{"compound": "BeB9O13(OH)3", "space_group": "P1", "method": "r2SCAN", "heat of formation [eV per atom]": -2.3}
{"compound": "Nb3Si2", "space_group": "P4/mbm", "method": "r2SCAN", "mean atomic volume [Å³ per atom]": 16}
{"compound": "ScVN2", "space_group": "R-3m", "method": "r2SCAN", "mean atomic volume [Å³ per atom]": 10}
{"compound": "K3MoCr2H12", "space_group": "C2/m", "method": "r2SCAN", "rigidity modulus [GPa]": 11, "Young's modulus [GPa]": 29}
{"compound": "Mn4NiIr", "space_group": "P4/mmm", "method": "r2SCAN", "net spin moment [μB per atom]": 0.0}
{"compound": "LiCoN", "space_group": "Pnma", "method": "r2SCAN", "calculated minimum direct band gap [eV]": 0.33}
{"compound": "ScRhB", "space_group": "Pbam", "method": "r2SCAN", "rigidity modulus [GPa]": 102, "Young's modulus [GPa]": 258}
{"compound": "Sr3O2", "space_group": "I4/mmm", "method": "r2SCAN", "heat of formation [eV per atom]": -2.2}
{"compound": "AgInSe2", "space_group": "P3m1", "method": "r2SCAN+rVV10", "mean atomic volume [Å³ per atom]": 24, "observed": "AgInSe2 (I-42d): volume = 27.00 Å³/atom (diffraction)"}
{"compound": "TbFe2SiC", "space_group": "Cmcm", "method": "r2SCAN", "remark": "4f moments left out", "maximum local moment m_max [μ_B]": 1.86, "J_s [T]": 0.00, "magnitude of the spin polarisation of the Fermi-level density of states [%]": 0.00, "min(E_non-FM) − E_FM [meV per magnetic atom]": -120}
{"compound": "Al2TeS5", "space_group": "P3m1", "method": "r2SCAN+rVV10", "mass per unit volume [g/cc]": 3.29, "formation energy ΔE_cp relative to the most competing phases [meV/atom]": 73, "atomisation energy per atom [eV per atom]": 3.89}
{"compound": "NaInSe2", "space_group": "I41/amd", "method": "r2SCAN+rVV10", "mean atomic volume [Å³ per atom]": 24, "observed": "NaInSe2 (R-3m): volume = 23.79 Å³/atom (diffraction)"}
{"compound": "GeIr2O7", "space_group": "Pnna", "method": "r2SCAN+rVV10", "maximum local moment m_max [μ_B]": 0.30, "J_s [T]": 0.00, "magnitude of the spin polarisation of the Fermi-level density of states [%]": 0.00, "min(E_non-FM) − E_FM [meV per magnetic atom]": -16}
{"compound": "CoMn2O5", "space_group": "P21", "method": "r2SCAN+U", "mean atomic volume [Å³ per atom]": 10}
{"compound": "Fe2Au5As3", "space_group": "P21/c", "method": "r2SCAN+rVV10", "heat of formation [eV per atom]": 0.0}
{"compound": "TmTe (thulium monotelluride)", "space_group": "Fm-3m", "method": "r2SCAN", "rigidity modulus [GPa]": 23.9, "Young's modulus [GPa]": 65}
{"compound": "Y6B", "space_group": "R-3m", "method": "r2SCAN", "remark": "the magnetic order is undecided", "maximum local moment m_max [μ_B]": 0.42, "J_s [T]": 0.19, "magnitude of the spin polarisation of the Fermi-level density of states [%]": 1, "min(E_non-FM) − E_FM [meV per magnetic atom]": 0.0}
{"compound": "Sc2SbSe", "space_group": "Pmmn", "method": "r2SCAN", "rigidity modulus [GPa]": 48, "Young's modulus [GPa]": 118}
{"compound": "YPaIr", "space_group": "Pnma", "system": "(101) face", "method": "r2SCAN", "specific surface energy [J m-2]": 1.3}
{"compound": "Cu4MgO3", "space_group": "P-42c", "method": "r2SCAN", "heat of formation [eV per atom]": -0.8}
{"compound": "SnGeS3", "space_group": "C2/m", "system": "(001) face", "method": "r2SCAN+rVV10", "ionisation energy [eV]": 6.2}
{"compound": "Sc3GaN4", "space_group": "P2/m", "method": "r2SCAN", "heat of formation [eV per atom]": -1.7}
{"compound": "K3Na(SeS)(CO3)", "space_group": "P31m", "method": "r2SCAN", "mass per unit volume [g/cc]": 2.35, "formation energy ΔE_cp relative to the most competing phases [meV/atom]": 32, "atomisation energy per atom [eV per atom]": 4.08}
{"compound": "TaCo6Ga", "space_group": "Fm-3m", "system": "double counting: fixed, bands: pbesol, kelvin: 600", "method": "PBEsol+DMFT at 600 K with a fixed double counting", "magnetic-ion share of the DMFT DOS at the gap edge where that share is smaller (0 if gapless or if a wide band sets the gap) [%]": 0.00}
{"compound": "MnThO3", "space_group": "Pnma", "method": "r2SCAN+U", "net spin moment [μB per atom]": 0.0}
{"compound": "MgTa2O5", "space_group": "Cmc21", "method": "PET-MAD, harmonic, on a structure that the potential relaxed and DFT didn't", "frequency of the softest zone-centre optic mode with a machine-learning interatomic potential (negative when imaginary) [1/cm]": 53, "ω_max(Γ) (MLIP, no LO-TO splitting) [1/cm]": 839, "lowest cell-doubling zone-boundary phonon frequency (MLIP, imaginary modes shown as negative) [1/cm]": 32, "MLIP minimum phonon frequency ω_min (negative if imaginary, otherwise 0) [1/cm]": 0, "phonon ω_max (MLIP) [1/cm]": 839, "average vibrational frequency calculated with a machine-learned force field [1/cm]": 374}
{"compound": "ZrVGe2", "space_group": "Cmcm", "method": "r2SCAN", "mass per unit volume [g/cc]": 7.07, "formation energy ΔE_cp relative to the most competing phases [meV/atom]": 77, "atomisation energy per atom [eV per atom]": 5.11, "DOS at E_F [per eV per atom]": 0.28}
{"compound": "TaBeB", "space_group": "P63/mmc", "system": "(10-12) face", "method": "r2SCAN", "work function Φ [eV]": 4.7}
{"compound": "LiTaO2", "space_group": "R3m", "method": "r2SCAN", "heat of formation [eV per atom]": -2.5}
{"compound": "Co6GaGe", "space_group": "Fm-3m", "method": "r2SCAN", "mean atomic volume [Å³ per atom]": 12}
{"compound": "La2Zn3P4", "space_group": "P21/m", "method": "r2SCAN+rVV10", "calculated electronic band gap [eV]": 0.3}
{"compound": "Na3ZnMn2FeSc3O10", "space_group": "Cm", "method": "r2SCAN", "rigidity modulus [GPa]": 50, "Young's modulus [GPa]": 132}